Crystal & Symmetry & System & Theory & Computed band gap E_g [eV] & expt. \\
\hline
orthorhombic Ga2NP & Pmn2_1 & - & sX-LDA & 0.00 & - \\
rhombohedral Al3InBAs5 & R3m & - & HSE & 0.30 & - \\
monoclinic Sb4SSe5 & C2/m & - & r2SCAN+D4 & 0.00 & - \\
monoclinic Ru2GeSi & P2_1 & - & HSE & 0.64 & RuSi0.5Ge0.5 (alloy, P213): band gap 0.2 eV (electrical transport) \\
α-AgGaO2 & R-3m & +2.25% biaxial strain in the (0001) plane & GLLB-SC & 1.57 & unstrained AgGaO2 (α, delafossite, R-3m): band gap 2.38 eV \\
ZrTiVN4 & Cmc21 & - & WC & 0.00 & - \\
Ru3Pd3Al5Sn & Cmm2 & -1% biaxial strain in the (001) plane & GGA-PBEsol & 0.00 & - \\
monoclinic V6Ti2Zr & C2/m & at the lattice parameters of ZrTi2Nb6 & HSE & 0.00 & - \\
HfZrMo4O16 & C2 & - & HSE & 4.34 & - \\
monoclinic Ga4SbAs3 & Cm & [001] axis strained uniaxially by -1.5% & B3LYP & 0.81 & GaAs0.75Sb0.25 (alloy, F-43m): band gap 1.08 eV (film, 300 K, photoemission) \\
monoclinic CsO2I & C2/c & - & HSE & 2.97 & - \\
Ca2SnSe4 & Cmmm & - & mBJ & 1.20 & - \\